Formula & Symmetry & Case & Method & Remark & Result & observed \\
\hline
ZrNa$_2$Cs$_2$Se$_4$ & C222 & - & SevenNet-0+D3(BJ) (machine-learned potential) & - & volume per atom 35 Å^3/atom & - \\
C$_{16}$H$_{24}$Cl$_2$N$_2$O$_4$ & P-1 & -1% equibiaxial strain in (001) & HISS & - & calculated lowest direct bandgap 2.957 eV & - \\
TaLa$_2$N$_3$O & Immm & - & MACE-MPA-0 (machine-learned potential) & without LO-TO splitting & highest Γ-point phonon frequency 661 cm-1 & - \\
Ge$_3$Se$_4$ & C2/m & under biaxial strain of +1.6% in the (010) plane, other dimensions fixed & DFT-LDA & - & density of states within about 0.2 eV of the Fermi energy 0.386 states/eV per atom & - \\
BiLuO$_2$ & R-3m & -1.5% [0001] uniaxial strain & r2SCAN meta-GGA & - & lattice parameter a 3.448 Å; c-axis lattice parameter 20.41 Å; density 9.862 g cm⁻³; average distance from each atom to its closest neighbor 2.275 Å; smallest first-neighbour distance of oxygen 2.246 Å; first-shell O bond distance (max.) 2.362 Å & - \\
VS$_2$H & R3m & +3% [1-100] uniaxial strain, lateral dimensions fixed & HSE06+D3 & doubtful & conduction-band effective mass 0.99 m_e & - \\
AuCuS & Cmcm & - & DFT-LDA & - & density of states within about 0.2 eV of the Fermi energy 0.062 states/eV per atom & - \\
NbCrCN & P4/mmm & +2.4% equibiaxial strain in (001) & DFT (PBEsol) & - & strain component in the direction normal to (001) -0.773 % & - \\
ZrNH & P4/nmm & - & OFR2 & - & energy difference ΔE with respect to the F-43m ordered configuration 182.9 meV per atom & - \\
NaNCO & R3m & +2.4% equibiaxial strain in (0001) & DFT (PBEsol) & - & low-frequency dielectric constant 5 & - \\
AuCuCs$_2$C$_4$ & P4/mmm & - & r2SCAN meta-GGA & - & C33 306.4 GPa; C44 0.76 GPa; ν$_H$ 0.306 & - \\
PdMnSeS$_3$ & Cm & +1.6% [010] uniaxial strain & DFT-LDA & - & largest atomic spin magnetic moment 2.660 μB & - \\
AuFeHfSi$_2$ & I-4m2 & - & HSE06 hybrid DFT & - & volume per atom 15 Å^3/atom & - \\
SrFe2S6 & P-31m & - & DFT (PBEsol) & - & density of states within about 0.2 eV of the Fermi energy 0.450 states/eV per atom & - \\
Ta3Sn & Pm-3n & - & DFT (PBEsol) & - & volume per atom 18 Å^3/atom & volume = 18.36 Å³/atom (diffraction) \\
Ni$_2$CaSb$_2$ & C2/m & - & r2SCAN meta-GGA & - & calculated E$_{gap}$ 0.0 eV & - \\
Zr$_3$Se$_2$Te$_4$ & P-3m1 & -0.75% equibiaxial strain in (0001) & HSE06+D3(BJ) & - & calculated E$_{gap}$ 0.0 eV & - \\
arsenic monosulfide & P6$_3$mc & - & DFT-LDA & doubtful: it includes the strain energy of another functional's geometry & E − E(C2/c) 431.1 meV per atom & - \\
Ga$_4$Ni$_3$CoIr$_4$Fe$_2$Ti$_2$ & Fmm2 & - & r2SCAN meta-GGA & - & density of states within about 0.4 eV of the Fermi energy 0.452 states/eV per atom; spin polarization near the Fermi level -4.28 %; largest atomic spin magnetic moment 2.943 μB & - \\
AlAg & P6/mmm & lattice parameters set to AgIn values & DFT-LDA & doubtful & density of states within about 0.2 eV of the Fermi energy 0.391 states/eV per atom & - \\
Sr3Cu2Sn2 & Immm & - & PET-MAD-S 1.6 (machine-learned potential) & - & B$_0$ 38 GPa & - \\
ordered CdHf$_{0.5}$Zr$_{0.5}$N$_{2}$ & #10 & lattice parameters set to Mg$_{2}$HfZrN$_{4}$ values & HISS+SOC & - & θ$_D$^el 543.3 K & - \\
C$_{22}$H$_{12}$O$_2$ & P1 & - & DFT-LDA & - & calculated E$_{gap}$ 1.3 eV & - \\
Co$_3$LiC & Pm-3m & - & DFT (PBEsol) & without LO-TO splitting & highest Γ-point phonon frequency 685 cm-1 & - \\